| crystal | space group | case | lab value | method | remark | result |
|---|---|---|---|---|---|---|
| CdBiS2Br | C2/m | - | a = 12.977 Å (293.15 K, X-ray diffraction, on the paper's own axes) | DFT (r2SCAN) | - | a-axis length 13.07 Å; unit cell dimension b 4.032 Å; c-axis length 9.654 Å; mass per unit volume 6.077 g/cm^3; average distance from each atom to its closest neighbor 2.651 Å; lattice angle β of the conventional cell 91.54 deg |
| SnGe3SSe3 | R3m | - | - | rev-vdW-DF2 | - | a-axis length 3.986 Å; c-axis length 40.84 Å; mass per unit volume 5.368 g/cm^3; average distance from each atom to its closest neighbor 2.709 Å; average interlayer distance d 13.61 Å |
| B20 CoSi | P213 | - | - | MACE-MPA-0 (machine-learned potential) | - | volume 10.7 Å³ per atom |
| Ta2Nb4AsP5 | Cm | neutral P vacancy (site 2 of 5), 36-atom cell, from the pure elements | - | DFT (r2SCAN) | doubtful | defect formation energy 4.30 eV |
| Co2NiSi6 | Immm | - | - | DFT (LDA) | - | a-axis length 3.748 Å; unit cell dimension b 5.301 Å; c-axis length 11.23 Å; mass per unit volume 5.137 g/cm^3; average distance from each atom to its closest neighbor 2.286 Å; separation of the closest pair of atoms 2.280 Å |
| InGa3Se4 | Cm | - | - | r2SCAN+D3(BJ) | - | calculated smallest valence-to-conduction band gap at the same k-point 1.158 eV |
| Y3ScO6 | R3 | Hf_{Y} (site 2 of 3), 1/9 substitution | - | PW91 | doubtful | net spin magnetisation per cell 1 Bohr magnetons; maximum atom-resolved spin moment 0.294 Bohr magnetons |
| LiBC5 | Amm2 | neutral B_{C} (site 1 of 3), 28-site supercell | - | DFT-PBE | - | average outward breathing displacement of the defect's nearest neighbours 0.060 Å; largest displacement magnitude among host-lattice atoms 0.066 Å |
| Pd2Au3Cu2Si3 | P2/m | - | - | LAK | - | DOS near EF (about ±0.4 eV) 0.299 states/eV per atom |
| BiCuSeO | P4/nmm | (100) surface, thickness t = 5.9 Å | - | PBEsol+D3 | doubtful: it includes the strain energy of another functional's geometry | surface energy per unit area 1.05 J m⁻² |
| Cu2O | Cmme | Cl_{O}, +2.4% biaxial strain in the (110) plane, 1/8 doping | - | DFT-PBE | - | a-axis length 6.243 Å; unit cell dimension b 6.239 Å; c-axis length 4.412 Å; average distance from the dopant site to its 4 nearest neighbors 2.225 Å; relative change in volume per atom 6.964 % |
| Bi4Sb4Se7STe4 | - | isolated sheet | - | WC | doubtful | E_vac − E_CBM 4.77 eV |
| CdZnS2 | P3m1 | neutral V_{Cd} (site 3 of 4), supercell size: 48 atoms, reference: pure elements | - | PET-OMat-S (machine-learned potential) | - | defect formation energy 3.36 eV |
| wurtzite AlN | P63mc | neutral Al_{i}, 48-site supercell, μ_Al at the Al-rich limit | - | PET-OMat-S (machine-learned potential) | - | defect formation energy 8.33 eV |
| Y2PCl3 | P4/mmm | neutral P_{i}, 24-site supercell | - | DFT (r2SCAN) | - | DOS near EF (about ±0.4 eV) 0.338 states/eV per atom |
| B20 RuSi | - | (001) surface, thickness t = 9.4 Å | - | DFT-PBEsol | - | surface energy per unit area 2.42 J m⁻² |